compound; symmetry; system; experimental value; functional; remark; net magnetization [Bohr magnetons per atom]
Ni3FeB2; Fmm2; +3% uniaxial strain along [010]; -; DFT (LDA); not the ground state; 0.31
NiPtMnRu; Pmmm; -; -; DFT-PBE; -; 0.71
CuNiCo2; I4/mmm; -; -; r2SCAN+rVV10; -; 1.06
FeBaO3; Pm-3m; -; saturation moment per atom = 0.7 μB (cubic perovskite, powder, in a saturating field, magnetisation); DFT (LDA); -; 0.69